Simulation summary

r²SCAN predicts that Rh<sub>6</sub>MoTa in P4/mmm, tetragonal has an unscreened plasma energy of the conduction electrons of 5.35 eV, a lowest plasmon energy of 9.81 eV, a solar absorptance at zero transmittance of 32 %, a visible light transmission (VLT) through a 10 nm film of 7 %, a spectral extent of optical hyperbolicity of 0.00 eV and an interband ε<sub>2</sub> averaged over 800–2500 nm of 53.
r²SCAN gives BiSc<sub>2</sub>Y<sub>2</sub>P in I4mm, tetragonal a first-neighbor distance r(Sc–P) of 2.81 angstrom, a first-neighbor distance r(Y–P) of 2.94 angstrom and a first-neighbor distance r(Sc–Bi) of 3.09 angstrom.
r²SCAN gives Zr2PdGa3 in P63/mmc an interband imaginary permittivity ε″ at 3 eV of 13 and an interband imaginary permittivity ε″ at 5 eV of 13.
r²SCAN gives Ga<sub>7</sub>MgCa<sub>2</sub> in P-4m2, tetragonal an unsigned quadrupole coupling constant (QCC) of Mg of 6.44 MHz and a highest-frequency Mg NQR line of 1.93 MHz.
r²SCAN shifted to the HSE06 gap predicts that cubic double perovskite WZnSr<sub>2</sub>O<sub>6</sub> has a long-wavelength refractive index of 2.08, a high-frequency dielectric constant of 4.34, a refractive index at 589 nm of 2.14, an Abbe coefficient of 27, a photon energy at which the direct absorption coefficient reaches 1 μm⁻¹ of 4.62 eV and a calculated absorption onset energy minus bandgap of 0.12 eV.
r²SCAN gives ErVO4 in I41/amd an avg. Bader charge (Er) of 2.28 e, an avg. Bader charge (V) of 2.27 e and an avg. Bader charge (O) of -1.14 e.
r²SCAN+U predicts that VZrO<sub>4</sub> in P2<sub>1</sub>/c, monoclinic has a CBM effective mass of 1.40 m_e.
r²SCAN predicts that Al<sub>2</sub>Sc<sub>6</sub>ON in Fm-3m, cubic has an average QTAIM atomic volume of Sc of 12.2 Å3, an average QTAIM atomic volume of Al of 34.8 Å3, an average QTAIM atomic volume of O of 12.2 Å3 and an average QTAIM atomic volume of N of 14.1 Å3.
r²SCAN shifted to the HSE06 gap predicts that ZrTiO4 in P21212 has a photon energy at which the direct absorption coefficient reaches 1 μm⁻¹ of 4.36 eV, a calculated absorption onset energy minus bandgap of 0.01 eV, a photon energy at which the direct absorption coefficient reaches 10 μm⁻¹ of 4.65 eV, a linear absorption coefficient (direct transitions, 589 nm) of 0.00 per μm and an ideal solar cell efficiency for a 0.5 μm thick absorber with direct absorption only of 0.0 %.
r²SCAN predicts that MgZnO2 in P3m1 has an electron occupation of the 3d subshell per zinc atom of 9.9, a barycentre of the filled part of the Zn 3d band referenced to the valence band edge E<sub>v</sub> of -4.30 eV, an electron occupation of the 2p subshell per oxygen atom of 5.5 and a barycentre of the filled part of the O 2p band referenced to the valence band edge E<sub>v</sub> of -2.41 eV.
r²SCAN predicts that BiO<sub>2</sub> in P4<sub>2</sub>/mnm, tetragonal has a g(E<sub>F</sub>) of 0.35 per eV per atom.
r²SCAN shifted to the HSE06 gap predicts that ZrGaF<sub>5</sub> in C2/c, monoclinic has a long-wavelength refractive index of 1.61, a high-frequency dielectric constant of 2.59, a refractive index at 589 nm of 1.64, a birefringence Δn at long wavelengths of 0.042, a birefringence Δn at 589 nm of 0.042 and an Abbe coefficient of 30.
r²SCAN gives TlBa4Bi3O12 in C2/m an average QTAIM atomic volume of Tl of 15.0 Å3, an average QTAIM atomic volume of Ba of 23.7 Å3, an average QTAIM atomic volume of Bi of 13.6 Å3 and an average QTAIM atomic volume of O of 14.5 Å3.
r²SCAN+U gives MnOF in P41212 an elastic tensor component C<sub>11</sub> of 202 GPa, an elastic tensor component C<sub>12</sub> of 151 GPa, an elastic tensor component C<sub>13</sub> of 137 GPa, an elastic tensor component C<sub>33</sub> of 281 GPa, an elastic tensor component C<sub>44</sub> of 82.5 GPa and an elastic tensor component C<sub>66</sub> of 138 GPa.
r²SCAN+rVV10 predicts that LiReBr6 in C2/m has an avg. Bader charge (Li) of 0.90 e, an avg. Bader charge (Re) of 1.57 e and an avg. Bader charge (Br) of -0.41 e.
r²SCAN predicts that Eu<sub>2</sub>SiS<sub>4</sub> in P2<sub>1</sub>/m, monoclinic has a slope of E<sub>g</sub> versus pressure of -52.2 meV/GPa, a calculated dE_g/d ln V of 2.08 eV, a calculated direct-gap volume deformation potential a<sub>V</sub> of 1.85 eV, a d ln M/d ln V of 0.01 and an inverse volume compressibility of 40.0 GPa.
r²SCAN+rVV10 gives As<sub>2</sub>P in C2/m, monoclinic an in-plane electron mass of 0.30 m_e, a DOS effective mass m<sub>d</sub>* of the conduction band of 0.81 m_e, a CB effective density of states at 300 K of 1.8e+19 cm^-3, a spacing of the two lowest CBs of 0.64 eV, a hole effective mass m<sub>h</sub>* of 0.50 m_e and a m<sub>h</sub>* (∥ layers) of 0.38 m_e.
HSE predicts that Sr2SnF8 in C2/m has a calculated energy gap of 6.85 eV.
r²SCAN+rVV10 shifted to the HSE06 gap gives TeS in P212121 a calculated absorption onset energy minus bandgap of 0.22 eV, a photon energy at which the direct absorption coefficient reaches 10 μm⁻¹ of 2.03 eV, a linear absorption coefficient (direct transitions, 589 nm) of 13 per μm and an ideal solar cell efficiency for a 0.5 μm thick absorber with direct absorption only of 24.2 %.
r²SCAN+rVV10 predicts that Ba2NiPd in R3m has a reflection dip wavelength λ<sub>dip</sub> of 510 nm and a minimum reflectance of the dip of 42 %.
r²SCAN gives SrGe<sub>6</sub>N<sub>8</sub> in Imm2, orthorhombic a K/μ of 1.64, a P-wave velocity V<sub>P</sub> of 6.46 km/s, a shear wave velocity of 3.75 km/s, a v<sub>m</sub> of 4.16 km/s, a T<sub>D</sub> of 519 K and a minimum lattice thermal conductivity of 1.4 W m⁻¹ K⁻¹.
r²SCAN predicts that AlMgBaSi<sub>2</sub> in I-4m2, tetragonal has a PDOS(E<sub>F</sub>) of barium 5d orbitals per eV per atom of Ba of 0.58, a PDOS(E<sub>F</sub>) of aluminum 3p orbitals per eV per atom of Al of 0.29 and a PDOS(E<sub>F</sub>) of silicon 3p orbitals per eV per atom of Si of 0.29.
r²SCAN+rVV10 predicts that KHo2CuSe4 in Cmcm has a heat of formation of -1.77 eV/atom.
r²SCAN gives Sr2Au6Si in Fm-3m a reflection dip wavelength λ<sub>dip</sub> of 650 nm and a minimum reflectance of the dip of 47 %.
r²SCAN+U gives InMnCsF<sub>6</sub> in Imma, orthorhombic a DOS effective mass m<sub>d</sub>* of the conduction band of 0.60 m_e, a CB effective density of states at 300 K of 1.2e+19 cm^-3, an energy separation to the next conduction band of the same spin of 2.50 eV, a hole effective mass m<sub>h</sub>* of 34 m_e, a valence-band density-of-states effective mass of 18 m_e and an effective valence band density of states (300 K) of 1.8e+21 cm^-3.
r²SCAN predicts that In<sub>3</sub>Sc<sub>7</sub>N<sub>2</sub> in Cmmm, orthorhombic has an elastic tensor component C<sub>11</sub> of 194 GPa, an elastic tensor component C<sub>12</sub> of 48.5 GPa, an elastic tensor component C<sub>13</sub> of 56.3 GPa, an elastic tensor component C<sub>22</sub> of 160 GPa, an elastic tensor component C<sub>23</sub> of 56.2 GPa and an elastic tensor component C<sub>33</sub> of 206 GPa.
r²SCAN predicts that WTi in Pmmn, orthorhombic has a plasma energy ħω_p of 4.72 eV, a Fermi-surface rms average of v<sub>F</sub> of 3.70 ×10⁵ m/s, a ρ<sub>0</sub> × λ of 9.02 ×10⁻¹⁶ Ω m², a smallest principal plasma frequency of 2.96 eV, a maximum plasma frequency of 5.87 eV and a ρ<sub>0λ</sub> along the best axis of 5.73 ×10⁻¹⁶ Ω m².
r²SCAN+rVV10 predicts that Pu<sub>3</sub>UTl<sub>3</sub>Te<sub>8</sub> in R-3m, rhombohedral has a centre of gravity of the occupied Te 5p states with respect to the Fermi energy of -2.25 eV.
r²SCAN predicts that TlNiS<sub>2</sub>O<sub>8</sub> in C2/m, monoclinic has a mean-field ordering temperature of 101 K, a paramagnetic Curie–Weiss temperature of 101 K and a magnon bandwidth of 79 meV.
r²SCAN predicts that Sc4GeCAs in I4mm has a first-neighbor distance r(Sc–C) of 2.17 angstrom, a first-neighbor distance r(Sc–As) of 2.75 angstrom and a first-neighbor distance r(Sc–Ge) of 2.76 angstrom.
r²SCAN+U shifted to the HSE06 gap predicts that CoCs<sub>2</sub>P<sub>4</sub>O<sub>12</sub> in P2<sub>1</sub>/c, monoclinic has a photon energy at which the direct absorption coefficient reaches 1 μm⁻¹ of 6.27 eV, a calculated absorption onset energy minus bandgap of 1.21 eV, a photon energy at which the direct absorption coefficient reaches 10 μm⁻¹ of 8.11 eV, a linear absorption coefficient (direct transitions, 589 nm) of 0.00 per μm and an ideal solar cell efficiency for a 0.5 μm thick absorber with direct absorption only of 0.0 %.
r²SCAN gives AlF3 in Im-3 an average volume per atom of 11.0 Å3/atom. As measured, AlF3 (R-3c) has a volume of 10.92 Å³/atom (diffraction).